First-principles data

## Rb2LuInF6 (space group R3)
r²SCAN+rVV10 results
enthalpy of formation: -3.31 eV/atom

## Rb3ScP2 (space group Ibam, orthorhombic)
r²SCAN results
enthalpy of formation: -0.79 eV/atom

## YPt2Be2C (space group I4/mmm, tetragonal)
r²SCAN results
enthalpy of formation: -0.64 eV/atom

## IrAsSe (space group Pca2_1, orthorhombic)
r²SCAN+rVV10 results
enthalpy of formation: -0.63 eV/atom

## HgBe2F6 (space group C2/c, monoclinic)
r²SCAN results
enthalpy of formation: -2.84 eV/atom

## GeWO4 (space group C2/c, monoclinic)
r²SCAN+D4 results
enthalpy of formation: -1.84 eV/atom

## copper monotelluride (CuTe) (space group F-43m, cubic)
r²SCAN+rVV10 results
enthalpy of formation: -0.03 eV/atom
expt.: CuTe (Pmmn): formation enthalpy -23.6 kJ/mol (powder, 298 K, emf)

## HfZrF8 (space group P-4)
r²SCAN results
enthalpy of formation: -4.00 eV/atom